Crystal & Symmetry & System & Theory & Remark & Calculated band gap [eV] & experiment \\
\hline
TaNi$_2$Sn & No. 225 & - & DFT-HSE06 & - & 0.00 & - \\
CSi$_3$ & No. 115 & - & HISS & - & 0.00 & - \\
pyrite-type silica & No. 205 & - & revM11 & - & 12.94 & SiO2 (α-quartz, P3121): band gap = 8.9 eV \\
wurtzite indium arsenide & No. 186 & -4.5% biaxial strain in the (0001) plane, other dimensions held & DFT-r2SCAN & - & 0.39 & InAs (wurtzite, P63mc): band gap = 0.48 eV (nanostructure, 10 K, polarized photocurrent spectroscopy) \\
double perovskite WCdBa$_2$O$_6$ & - & - & DFT-HSE06 & - & 4.63 & - \\
In$_4$AlAs$_5$ & No. 160 & - & DFT-HSE06 & - & 0.68 & - \\
InTe (indium monotelluride) & No. 166 & - & rev-vdW-DF2 & doubtful: the gap is so narrow that the bands may be crossed or inverted & 0.09 & InTe (tetragonal TlSe-type, I4/mcm): band gap = 0.4 eV (77 K, scanning tunnelling spectroscopy) \\
Ba$_2$LaZrO$_6$ & No. 12 & -0.8% uniaxial strain along [010] & optB86b-vdW & - & 0.00 & - \\
rutile HfO2 & P42/mnm & -1% biaxial strain in the (001) plane & DFT-HSE06 & - & 5.70 & HfO2 (phase not stated): band gap = 5.6 eV (approximate, gate dielectric) \\
Li4CdN2 & R-3m & - & DFT-HSE06 & - & 1.49 & - \\
NaBi$_2$TaO$_6$ & No. 146 & +3% biaxial strain in the (10-10) plane, other dimensions held & DFT-PBEsol & - & 3.09 & - \\
LiYS2 & P-3m1 & - & DFT-HSE06 & - & 2.90 & - \\
V$_4$NiPd & No. 65 & - & DFT-r2SCAN & - & 0.00 & - \\
27R-silicon carbide & - & -1% uniaxial strain along [0001] & DD-r2SCANH & - & 3.24 & unstrained SiC (4H, P63mc): band gap = 3.23 eV (approximate) \\
Sr$_3$Ga$_2$SnSi & No. 44 & - & DFT-HSE06 & - & 0.00 & - \\
SrLaLiSSe$_2$ & No. 63 & - & HISS+SOC & - & 2.78 & - \\
SnF3 & Fm-3m & - & DFT (LDA) & - & 2.88 & - \\
ScTiAuGa & P4mm & on the lattice of ScTiIrGa & LAK & - & 0.00 & - \\
Sc$_3$Mo & No. 71 & - & DFT-HSE06 & - & 0.00 & - \\
Ga$_4$Se$_3$S & No. 186 & -1.2% biaxial strain in the (0001) plane & DD-r2SCANH & - & 2.42 & - \\
vanadium aluminum carbide MAX phase & No. 194 & +1.5% uniaxial strain along [1-100] & DFT-HSE06 & - & 0.00 & unstrained V2AlC (MAX phase, P63/mmc): band gap = 0 eV (a metal, no gap) \\
AlSb (aluminum antimonide) & No. 136 & - & HISS & - & 1.57 & AlSb (F-43m): band gap = 1.58 eV (indirect) \\
Co$_2$FeAl & No. 123 & - & DFT (LDA) & - & 0.00 & - \\
MnRuP4 & P2/m & - & vdW-DF-cx & - & 0.00 & - \\
CaSnN2 & I-42d & - & r2SCAN+D3(BJ)-ATM & - & 1.73 & CaSnN2 (R-3m): band gap = 2.3 eV (UV-vis diffuse reflectance) \\
CaLaS$_2$F & No. 129 & - & DFT-r2SCAN & - & 0.51 & - \\
MgVGe & P4/nmm & at 4 GPa & HSE12s+SOC & - & 0.00 & - \\
Ni$_5$GaAs & No. 123 & - & LAK & - & 0.00 & - \\
RbAuSe & Cmcm & - & r2SCAN50 & doubtful: the step to a band edge, which was taken from another method's bands, may not hold here & 5.10 & - \\
MgPb2S3 & P3m1 & - & DFT-HSE06 & - & 1.68 & - \\
BeZn$_3$S$_4$ & No. 38 & - & DFT-PBEsol & - & 2.61 & - \\
GeS2 & Fdd2 & - & r2SCAN-L & - & 2.61 & GeS2 (amorphous): optical gap = 3.07 eV \\